DFT results

Calculations on cubic CsAlTiO4 in F-43m with HSE06 yield a computed minimum direct energy gap of 6.05 eV, a density of 3.28 g/cc and a signed distance to the hull of all other phases (positive above) of -45 meV atom⁻¹.

With r2SCAN, we obtain for rhombohedral BAs in R3m a bulk modulus B of 141 GPa. Experimentally, BAs (zinc blende, F-43m) has a bulk modulus of 148 GPa.

With r2SCAN, we obtain for orthorhombic Ru2SiP in Pmc21 an atomic volume of 13.3 Å3/atom.

With r2SCAN linear response, we obtain for NiAs-type MnBi (transition: Curie) a mean-field Curie temperature from linear-response theory of 756 K, a Curie-Weiss temperature from linear response of 756 K and a magnon bandwidth from linear-response theory of 171 meV.

Calculations on monoclinic Ba2CuTeO6 in C2/m with r2SCAN+rVV10 yield a formation enthalpy of -2.08 eV per atom.

With PBEsol, we obtain for tetragonal Tl3SnF5 in I4 an atomic volume of 20.6 Å3/atom.

Calculations on hexagonal Tm2PdGe3 in P6/mmm with r2SCAN (remark: 4f moments left out) yield a total magnetic moment per atom of 0.00 μB per atom.

With r2SCAN, we obtain for RaIn2Po4 in P4/nbm a formation enthalpy of -0.77 eV per atom.